DFT results

AM05+U run on CaMnC2O6 (R-3), on the lattice of CaMgC2O6 finished: hole mass (harmonic mean over directions) = 2.446 m_e, largest spin moment on one atom = 4.615 μB
DFT (PBEsol) run on MnCrB4 (Pmmm) (remark: not the ground state) finished: formation energy = -0.34 eV/atom
DFT (PBE) run on TiHfN (Cmmm), under uniaxial strain of +1.2% in the [001] direction finished: density of states within about 0.2 eV of the Fermi level = 0.473 states/eV per atom, energy relative to the unstrained cell = 2.261 meV/atom, uniaxial stress, positive in tension = 4.054 GPa
DFT-LDA run on BiSbO4 (Cmmm) finished: computed band gap = 0.77 eV
HSE06@PBE run on As2Se3, ultrathin sheet, uniaxial strain ε_xx = -0.8%, x ∥ shortest lattice vector finished: ionization potential = 5.58 eV
HSE06@PBE run on AlInP2 (P3m1), [1-100] axis strained by +3%, remaining dimensions unchanged finished: computed band gap = 1.72 eV [lab value: In0.5Al0.5P (zincblende random alloy, F-43m): smallest direct gap = 2.6 eV (film, low-temperature optical absorption)]
DFT (PBE) run on Mn8Nb3Si (P3m1) finished: magnetic moment = 0.14 μB/atom
DFT-LDA run on ZnHgCl4, ultrathin sheet finished: ionization potential = 7.45 eV